Simulation summary

[DFT-PBEsol] Zn3HgSTe3 [R3m]: volume = 27 Å³/atom
[DFT-PBEsol] Al2BP2As [I-4m2]: formation energy = -0.2 eV/atom
[DFT-PBEsol] V4SiSe8 [F-43m]: magnetic moment = 0.3 μB/atom
[SCAN] CuVZr [Imma], cell parameters taken from ZrVIr: spin polarisation near the Fermi level = -13.21 %, largest spin moment on one atom = 1.710 μB
[DFT-PBEsol] PbTe [P6_3/mmc]: lowest optical phonon at the zone centre (negative if imaginary) = 33.72 cm⁻¹
[B1WC] GaInCu2Se2S2 [Fmm2], uniaxial strain ε = -0.75% along [010]: calculated band gap = 1.0 eV [expt.: GaInCu2Se2S2 (alloy, I-42d): band gap = 1.56 eV (nanostructure, 295 K, optical absorption)]
[r2SCAN+D3(BJ)] KLi2F3 [I4/mmm]: volume = 11 Å³/atom
[CHGNet 0.3.0+D3(BJ) (machine-learned potential)] LiHgBr3 [C2/m], -1% biaxial strain in the (001) plane: lowest optical phonon at the zone centre (negative if imaginary) = 15.75 cm⁻¹
[DFT-PBEsol] AlGaP2 [Pmm2] (remark: without LO-TO splitting): highest zone-center phonon = 448 cm-1
[DFT (LDA)] Cd5SeTe4 [R3m], cell parameters taken from Hg5SeTe4: calculated smallest direct gap = 0.275 eV [expt.: unstrained Cd5SeTe4 (alloy, F-43m): band gap = 1.43 eV (photoluminescence)]
[LMBJ] RbLi2VO4 [I-42m]: electron effective mass = 5.90 m_e
[DFT-HSE06] ZnCoHf [Cmcm], uniaxial strain ε = +1.5% along [100]: density of states within about 0.2 eV of the Fermi level = 0.361 states/eV per atom, energy relative to the unstrained cell = 1.744 meV/atom, uniaxial stress, positive in tension = 2.284 GPa
[PBEsol+DMFT] CoPdO2 delafossite: largest lasting moment of a d shell in the paramagnet = 0.090 μB, largest instantaneous moment of a d shell = 1.031 μB, mass enhancement of the quasiparticles = 1.241
[DFT-r2SCAN] Zn4SeSPo2 [I-4], uniaxial strain ε = +1% along [110] (remark: without LO-TO splitting): highest zone-center phonon = 277 cm-1
[DFT-PBEsol] ErSeF [P4/nmm], cell parameters taken from ErSF: mean distance to the nearest neighbour = 2.510 Å, mean distance from the Se site to its 13 nearest neighbours = 3.023 Å
[DFT-r2SCAN] PtLi2S2 [Cmc2_1]: electron effective mass = 0.64 m_e
[DFT-PBEsol] MoZr2N [Immm]: density of states within about 0.2 eV of the Fermi level = 0.709 states/eV per atom, mean Fermi velocity = 3.159 10⁵ m/s, Drude plasma energy (mean over directions) = 3.723 eV, resistivity times mean free path, ρλ (mean over directions) = 12.90 10⁻¹⁶ Ω m²
[DFT-PBEsol] NbAlO4 [F-43m]: shear modulus (Hill average) = 20.41 GPa, Young's modulus (Hill average) = 57.11 GPa, elastic constant C11 = 112.2 GPa, elastic constant C12 = 85.81 GPa, elastic constant C44 = 27.30 GPa
[HSE12+SOC] Ir3V [Pm-3m], at 3 gigapascals (remark: without LO-TO splitting): highest zone-center phonon = 203 cm-1
[DFT-PBEsol] Mo4WC5 [P-6m2]: resistivity at 300 K = 8 μΩ cm
[DFT-PBEsol] NbRu2Mo3 [Amm2]: lowest optical phonon at the zone centre (negative if imaginary) = 10.85 cm⁻¹
[DFT-r2SCAN] MnCd2Te3 [P6_3mc] (remark: not the ground state): electron effective mass = 0.10 m_e
[PET-OMat-S (machine-learned potential)] InCuPt2 [Fm-3m]: formation energy = -0.3 eV/atom
[PBE0] In4Ga3P3As4 [R3m]: calculated smallest direct gap = 1.304 eV